Calculated properties

Q: What does LDA give for CdTe?
A: The isotropic shear modulus μ (Hill approximation) is 15.85 GPa, the modulus of elasticity (Hill average) is 42.76 GPa, the C11 is 59.93 GPa, the C12 is 40.85 GPa, the C44 is 22.26 GPa and the ν_H is 0.349.
As measured, it has a shear modulus of 14 GPa (polycrystal, 298 K), a Young's modulus of 37 GPa (zincblende), a C11 of 53.5 GPa (300 K), a C12 of 36.81 GPa (zincblende, 298 K), a C44 of 19.94 GPa (zincblende, 298 K) and a Poisson's ratio of 0.41 (zincblende).

Q: What does GGA-PBEsol give for the neutral tellurium vacancy (next to 6 Ga) in a sheet of GeGa2Te4 (28 atoms per supercell)?
A: The D(E) averaged from about 0.4 eV below to about 0.4 eV above E_F is 0.286 states/eV per atom.

Q: What does HSEsol give for In substituting for Ge (site 2 of 3) in Ge3BrI5 [P3m1] (8.33% In)?
A: The calculated widest band gap in the vicinity of the Fermi level is 0.784 eV and the calculated energy separation between the highest filled and lowest empty states is 0.000 eV.

Task: estimate the r²SCAN+D3(BJ) result for the (11-20) In2Ga3As5 surface [R3m] (4.1 Å slab).
Answer: IP 5.4 eV

Q: What does r²SCAN give for Zn2SnSiN4 [Pc]?
A: The average electron effective mass is 0.22 mₑ.

Task: estimate the LDA result for the (11-20) surface of Zn2SSe [P3m1] (3.9 Å film).
Answer: electron affinity (EA) 3.5 eV

Task: estimate the GGA-PBEsol result for the neutral antimony vacancy (site 2 of 5) in Al6Sb5As [Pm] (24-atom supercell, referenced to the pure elements).
Answer: defect formation enthalpy ΔH_f 3.3 eV

Task: estimate the SevenNet-0 (machine-learned potential) result for Cu2Al3 [P-3m1].
Answer: cell volume per atom 15 Å³ per atom

Task: estimate the PBE+D3(BJ) result for SiS2 [P21/c].
Answer: cell volume per atom 22 Å³ per atom
As measured, SiS2 (I-42d) has a volume of 21.34 Å³/atom (diffraction).

Task: estimate the revTPSS result for the (010) surface of alpha-PbF2 [Pnma] (7.7 Å film).
Answer: IP 6.5 eV

Q: What does rVV10 give for TiVP2Te6 [C2]?
A: The net magnetic moment μ is 0.2 μB per atom.

Task: estimate the GGA-PBE result for the (11-20) surface of SnSiGe2 [P3m1] (6.2 Å film, hydrogen-capped).
Answer: IP 5.1 eV